| compound | space group | system | theory | remark | result | experiment |
|---|---|---|---|---|---|---|
| weberite-type La3TaO7 | - | - | r²SCAN | without LO-TO splitting | maximum zone-center phonon frequency (no LO-TO splitting) 843 1/cm | - |
| Ag1 Rb1 Te1 | P-6m2, hexagonal | - | PET-MAD-S 1.6 (machine-learned potential) | without LO-TO splitting | maximum zone-center phonon frequency (no LO-TO splitting) 134 1/cm | - |
| B1 Cu2 In1 Se4 | I-4, tetragonal | - | PET-MAD-S 1.6 (machine-learned potential) | - | shear modulus (VRH average) 31.60 GPa; Young's modulus E in the Hill approximation 82.42 GPa; C11 97.21 GPa; C12 54.17 GPa; C13 57.24 GPa; C33 99.79 GPa | - |
| Cd3 Hg2 Mg1 Se2 Te4 | P1, triclinic | - | PET-OMat-S (machine-learned potential) | - | shear modulus (VRH average) 13.84 GPa; Young's modulus E in the Hill approximation 36.85 GPa; Γ-point frequency of the computational cell's topmost phonon branch 248.7 1/cm; Cd2HgSeTe2–Mg2HgSeTe2 mixing energy (Cm endmembers as reference) -2.362 meV per atom; isotropic Poisson ratio (VRH) 0.331; longitudinal wave velocity of the polycrystalline aggregate 3.062 km/s | - |
| BaSr2La4O9 | R3 | - | GGA-PBEsol | - | E_form -3.11 eV/atom | - |
| As1 Nb1 | I4_1md, tetragonal | biaxially strained by -1% in the (110) plane | r²SCAN | - | calculated band gap 0.00 eV | unstrained As1 Nb1 (I41md): band gap 0 eV (a metal, no gap) |
| As2 Ca2 Cs1 K1 | P4mm, tetragonal | - | GGA-PBEsol | - | C13 15.61 GPa; C33 35.86 GPa; C44 3.64 GPa; isotropic Poisson ratio (VRH) 0.324; longitudinal wave velocity of the polycrystalline aggregate 3.267 km/s; vt (polycrystal) 1.668 km/s | - |
| TaNb5C3 | R3 | - | HSE06 | - | DOS within ~0.2 eV of EF 0.228 states/eV per atom | - |
| Ag2 Cl4 Zn1 | I-4, tetragonal | - | HSE06 | - | calculated band gap 3.74 eV | - |
| Al1 C2 Nb2 W1 | P3m1, trigonal | - | PET-OMat-S (machine-learned potential) | - | E_form -0.34 eV/atom | - |
| Ca2 Cd1 Mg1 O4 | R3m, rhombohedral | - | HISS | - | calculated band gap 3.71 eV | - |
| Al4 As4 In1 Sb1 | R3m, rhombohedral | - | r²SCAN | - | V/N 25.2 Å³ per atom | - |
| La1 O3 Y1 | P-6m2, hexagonal | - | LDA (VWN) | - | calculated band gap 1.67 eV | - |
| Nb2 W5 | R-3m, rhombohedral | biaxially strained by +1% in the (0001) plane | rev-vdW-DF2 | - | DOS within ~0.2 eV of EF 0.399 states/eV per atom; energy relative to the unstrained structure 4.133 meV per atom; mean biaxial stress (tension positive) 4.137 GPa | - |
| Au1 Bi1 Mg1 | F-43m, cubic | at p = 3 GPa | r²SCAN | - | calculated band gap 0.00 eV | - |
| Se4 Sn2 Te2 V1 | C2/m, monoclinic | - | SCAN+rVV10 | not the ground state | calculated band gap 0.00 eV | - |